DFT results

Q: What does RPBE give for the CuSn2Sb3(11-1) surface (Cc) (remark: on the CuSn side of (11−1), C next to Sn, O to Sb and Sn)?
A: The RPBE activation energy for CO2 dissociation from the gas phase is 1.745 eV.

Task: estimate the DFT-r2SCAN result for CaHf15Si16 (Cm).
Answer: bulk modulus B 150 GPa

Task: estimate the DFT-r2SCAN result for CaTi7Co16Ge8 (Fm-3m).
Answer: magnetization M 0.44 μB/atom

In the lab, TiO2 (P42/mnm) shows a band gap of 3.0 eV (rutile, bulk).
Task: estimate the DD-r²SCANH result for rutile titanium(IV) oxide.
Answer: theoretical bandgap energy 3.52 eV

Task: estimate the DFT-r2SCAN result for TcAl2 (Fddd).
Answer: largest atomic magnetic moment 0.68 μ_B, saturation magnetization 0.21 T, absolute DOS spin polarization at EF 18 % and energy change from FM to the most stable non-FM ordering 12.8 meV per magnetic atom

Q: What does DFT-r2SCAN give for antiperovskite Sr3SnO (Pm-3m)?
A: The bulk modulus B is 49 GPa.

Measurements on Ca2Si2O5(OH)2·H2O (Fdd2) find a volume of 10.29 Å³/atom (diffraction).
Task: estimate the DFT-r2SCAN result for suolunite (Ca2Si2O5(OH)2·H2O) (Fdd2).
Answer: mean atomic volume 10.2 Å3/atom

Task: estimate the r²SCAN+rVV10 result for HgZnS2 (R3m).
Answer: mean atomic volume 22.3 Å3/atom

Task: estimate the r²SCAN+rVV10 result for CuAlTeSe (I212121).
Answer: modulus of rigidity (G) 29 GPa and Young's modulus of elasticity 75 GPa

In experiments on CuInSnS4 (alloy, Fd-3m), the band gap is 1.58 eV (80 K, photoluminescence).
Task: estimate the r²SCAN+rVV10 result for CuInSnS4 (P4322).
Answer: theoretical bandgap energy 1.09 eV

Task: estimate the DFT-HSE06 result for Ba2ZrSnO6 (Fm-3m).
Answer: mean atomic volume 14.3 Å3/atom

Task: estimate the r²SCAN+rVV10 result for the Nb6FeRh(211) surface (Pm-3).
Answer: surface energy γ 2.88 J/m2

Q: What does DFT-r2SCAN give for the (0001) surface of ilmenite-type ZnSiO3 (R-3)?
A: The ionization potential is 6.19 eV.

Q: What does DFT-r2SCAN give for GdTl3 (Pm-3m)?
A: The bulk modulus B is 53 GPa.

Q: What does DFT-r2SCAN give for ZnAl2 (P-3m1)?
A: The root-mean-square Fermi speed ⟨v_F²⟩^(1/2) is 14.59 10⁵ m/s, the intraband plasma frequency for a-axis polarisation is 10.83 eV, the plasma frequency along the b axis is 10.83 eV and the ωp,c is 11.57 eV.

Q: What does DFT-r2SCAN give for a boron interstitial in Sc5SiS4 (I4/m)?
A: The binding energy (BE) of one additional B atom is -2.90 eV, the ΔV_rel(B_i) is 10.4 Å³ and the M_tot(host cell + one B atom) − M_tot(host cell) is 0.00 μ_B.

Q: What does r²SCAN+U+rVV10 give for TlFeMo2O8 (Pnma)?
A: The magnetization M is 0.00 μB/atom.

Q: What does DFT-HSE06 give for Ce2ThO6 (Immm)?
A: The theoretical bandgap energy is 3.46 eV.

Task: estimate the r²SCAN+rVV10 result for the (001) surface of BiGa3(NO2)4(NO3)16 (I-4) (remark: perhaps lowered by a distortion).
Answer: surface energy γ 0.22 J/m2

Task: estimate the r²SCAN+rVV10 result for Pt2Ge3 (Pnma).
Answer: magnetization M 0.00 μB/atom

Task: estimate the DFT-r2SCAN result for the CeIr2(111) surface (Fd-3m).
Answer: surface energy γ 1.85 J/m2

Task: estimate the DFT-r2SCAN result for CrCu48Sn15 (Fmm2) (treated as non-magnetic).
Answer: mean atomic volume 13.9 Å3/atom

In experiments on the (110) surface of ZnS (F-43m), the ionisation energy is 7.5 eV ((110) face, photoemission).
Q: What does r²SCAN+rVV10 give for the zinc blende ZnS(110) surface?
A: The ionization potential is 6.32 eV.

Task: estimate the G₀W₀@r²SCAN result for ScAl3N4 (Pm).
Answer: G0W0 onset of fast impact ionisation for electrons 7.8 eV, hole energy at the onset of rapid impact ionization from G₀W₀ 13.0 eV, G0W0 quasiparticle lifetime of electrons 15 eV above the conduction band minimum 0.86 fs and theoretical G0W0 quasiparticle gap used in the ionisation rate calculation 5.36 eV

Q: What does DFT-HSE06 give for LiMg14AlO16 (P4/mmm)?
A: The theoretical bandgap energy is 6.71 eV.

Q: What does DFT-HSE06 give for Ca2In2S5 (P-3m1)?
A: The theoretical smallest direct gap is 1.65 eV and the theoretical Eg (with SOC) is 1.61 eV.

Task: estimate the r²SCAN+rVV10 result for La2GaGe2 (C2/m).
Answer: modulus of rigidity (G) 44 GPa and Young's modulus of elasticity 110 GPa

Task: estimate the r²SCAN+rVV10 result for Cd2SnSiAs4 (I-4).
Answer: mean atomic volume 25.8 Å3/atom

Task: estimate the r²SCAN+D4 result for Y4Ir2NCl (R-3m) (treated as non-magnetic).
Answer: formation energy from the elements -1.14 eV per atom

Task: estimate the r²SCAN+rVV10 result for K2Ni(NO3)4 (Cc).
Answer: formation energy from the elements -0.85 eV per atom

Experiment gives ZnSe (F-43m) a surface energy of 0.6 J/m² ((110) face, fracture energy, fracture experiments).
Q: What does r²SCAN+rVV10 give for the (11-21) surface of ZnSe (P63mc)?
A: The surface energy γ is 0.60 J/m2.

Q: What does r²SCAN+U, scaled to measurement give for Ca2AlO3Br (P4/nmm)?
A: The photoluminescence (PL) emission energy of divalent manganese from r2SCAN with a Hubbard U correction is 1.82 eV.